Q: What does rVV10 give for TlGaSSe [P-6m2] (remark: without LO-TO splitting)?
A: The highest-frequency Γ mode without LO–TO splitting is 290 cm-1.

Q: What does MACE-MPA-0 (machine-learned potential) give for YSc2GaN4 [C2/m] (remark: without LO-TO splitting)?
A: The highest-frequency Γ mode without LO–TO splitting is 679 cm-1.

Q: What does PET-OMAD-S (machine-learned potential) give for ordered InGa0.5Al0.5S3 [P-6m2] (at a pressure of 4 GPa) (remark: without LO-TO splitting)?
A: The highest-frequency Γ mode without LO–TO splitting is 477 cm-1.

Q: What does LDA give for 1T-PtSe2 [P-3m1] (on the lattice of PtS2) (remark: doubtful: it relaxed to a cell whose proportions differ from the given one's by over 8%; without LO-TO splitting)?
A: The highest-frequency Γ mode without LO–TO splitting is 265 cm-1.

Task: estimate the PBE result for tetragonal BaTiO3 [P4mm] (remark: without LO-TO splitting).
Answer: highest-frequency Γ mode without LO–TO splitting 572 cm-1
As measured, it has a highest zone-centre phonon of 515 cm⁻¹ (single crystal, Raman).

Q: What does PET-OMAD-S (machine-learned potential) give for HfSi3CGe3 [Pmm2] (remark: without LO-TO splitting)?
A: The highest-frequency Γ mode without LO–TO splitting is 680 cm-1.

Task: estimate the LDA result for 3R-tungsten disulfide [R3m] (remark: without LO-TO splitting).
Answer: highest-frequency Γ mode without LO–TO splitting 440 cm-1
As measured, WS2 (P63/mmc) has a highest zone-centre phonon of 438.3 cm⁻¹ (powder, 300 K, infrared reflectance).

Task: estimate the PBE result for ScAlP2 [P3m1] (remark: without LO-TO splitting).
Answer: highest-frequency Γ mode without LO–TO splitting 384 cm-1